First-principles data

MnCo4 (R-3m) was studied in PBEsol (remark: doubtful), where its net moment equals 0.7 μB per atom.
TiTaWCo9 (P4mm) was studied in PBEsol, where its volume equals 11 Å³ per atom.
PbSc2ZrO6 (I-42m) (same cell size and shape as PbAl2ZrO6) was studied in PBEsol, where its mean distance to the nearest neighbour equals 1.997 Å and its mean distance from the Sc site to its 6 nearest neighbours equals 1.943 Å.
MoSTe (R3m) (+3.6% biaxial strain parallel to (0001)) was studied in PET-OMat-S+D3(BJ) (machine-learned potential), where its lowest optical phonon at the zone centre (negative if imaginary) equals 165.4 cm⁻¹.
MgCuO2 (P4mm) (at p = 8 GPa) was studied in rev-vdW-DF2, where its volume equals 11 Å³ per atom.
Within optB86b-vdW, PtP2 (P-3m1) is found to have a computed band gap of 0.0 eV.
Within PET-OMat-S (machine-learned potential), W2Co2CuAl3 (Pmmm) (-1.5% biaxial strain parallel to (100)) (remark: doubtful: it relaxed to a cell whose proportions differ from the given one's by over 8%) is found to have an energy relative to the unstrained cell of 1.740 meV/atom and a mean in-plane stress, positive in tension of -1.511 GPa.
TiZr2NbSi4 (Pmmm) (-1.2% biaxial strain parallel to (001)) was studied in PBEsol, where its density of states within about 0.2 eV of the Fermi level equals 0.482 states/eV per atom, its energy relative to the unstrained cell equals 2.531 meV/atom and its mean in-plane stress, positive in tension equals -2.041 GPa.
Mg2Zn2Si4P3N5 (P1) was studied in PBE, where its mean electron mass equals 0.61 electron masses.
Within LDA, BPO4 (P1) (remark: doubtful: it includes the strain energy of another functional's geometry) is found to have an energy relative to the P3121 order of 104.3 meV/atom.
SnGe3Se2Te2 (Pm) was studied in rev-vdW-DF2, where its volume equals 27 Å³ per atom.
Within PBE, Cs3KAg2As2 (Pm) is found to have a density of 4.524 g/cm³, a mean distance to the nearest neighbour of 3.128 Å, a lattice constant a of 6.792 Å, a lattice constant b of 6.475 Å, a lattice constant c of 6.991 Å and a β of the conventional cell of 106.4 °.
Within PBE, La2TiO5 (Pnma) is found to have a mean electron mass of 2.27 electron masses.
GaAl5N3P3 (Cm) (-0.5% biaxial strain in the (001) plane) was studied in PBE0@PBE, where its computed smallest direct gap equals 1.695 eV.
YSc2Ga2N5 (R3m) was studied in PBEsol, where its energy of formation equals -1.2 eV per atom.
Within PBE, BaPbZr2O6 (Pmm2) (-1.2% uniaxial strain along [100]) (remark: doubtful) is found to have a hole mass (harmonic mean over directions) of 1.615 m_e.
Within MACE-MPA-0 (machine-learned potential), Cd7S5Se2 (R3m) is found to have an energy of formation of -0.6 eV per atom.
CoAl4 (Ccce) was studied in PET-OMat-S (machine-learned potential), where its volume equals 16 Å³ per atom.
Within PET-OMat-S (machine-learned potential), YCd3Si2 (P6/mmm) is found to have an energy of formation of 0.1 eV per atom.
Within LDA, Ca2NBr (R-3m) (+0.75% biaxial strain parallel to (0001)) is found to have an energy relative to the unstrained cell of 1.058 meV/atom and a mean in-plane stress, positive in tension of 1.165 GPa.
Mo2IrCu (Pmm2) was studied in PBEsol, where its density of states at the Fermi level equals 0.696 states/eV per atom and its mean Fermi velocity equals 3.972 10⁵ m/s.
CdSnO2 (P4mm) was studied in HSE06@PBE, where its computed smallest direct gap equals 1.459 eV.
LuRu3Si2 (P6/mmm) was studied in PBEsol (remark: doubtful), where its density of states within about 0.2 eV of the Fermi level equals 0.787 states/eV per atom.
MnFeCo2Ni4 (Pmm2) (+0.5% biaxial strain parallel to (010)) was studied in PET-OMat-S (machine-learned potential), where its energy relative to the unstrained cell equals 0.336 meV/atom and its mean in-plane stress, positive in tension equals 0.954 GPa.
Within LDA, α-SnSe (Pnma) (+1.2% biaxial strain parallel to (100)) is found to have a hole mass (harmonic mean over directions) of 0.227 m_e, an energy relative to the unstrained cell of 2.068 meV/atom and a mean in-plane stress, positive in tension of 1.055 GPa. When unstrained SnSe (orthorhombic, Pnma) is measured, the hole mass is 0.15 m_e (density-of-states).
Within r2SCAN, wurtzite BeTe is found to have a computed smallest direct gap of 3.203 eV. In experiments on BeTe (F-43m), the smallest direct gap is 4.2 eV.
Within HSE06, a two-dimensional structure of WS2 (+2% equibiaxial in-plane strain) is found to have an ionization potential of 6.2 eV.
Within r2SCAN, VCo2Pb (Fm-3m) is found to have a density of states within about 0.2 eV of the Fermi level of 0.848 states/eV per atom, a mean Fermi velocity of 1.477 10⁵ m/s, a spin polarisation near the Fermi level of 99.29 % and a largest spin moment on one atom of 1.183 μB.
LiTi2Cr6O13 (R-3) was studied in PBE+U, where its energy of formation equals -2.5 eV per atom.
Within RPBE, B2 RbCl (+2.4% biaxial strain parallel to (110)) is found to have a volume of 37 Å³ per atom. Experiment gives unstrained RbCl (Fm-3m) a volume of 35.60 Å³/atom (diffraction).
Within r2SCAN, a two-dimensional structure of Hf2TeSeS2 is found to have a lattice constant a of 6.495 Å, a lattice constant b of 11.29 Å, a mean distance to the nearest neighbour of 2.613 Å, a height between the outermost atoms of 3.765 Å, a shortest distance from Se to its first shell of neighbours of 2.656 Å and a longest distance from Se to its first shell of neighbours of 2.681 Å.
Pt4Ge3Si3 (P-6m2) (+2% uniaxial strain parallel to [11-20]) was studied in r2SCAN, where its volume equals 17 Å³ per atom.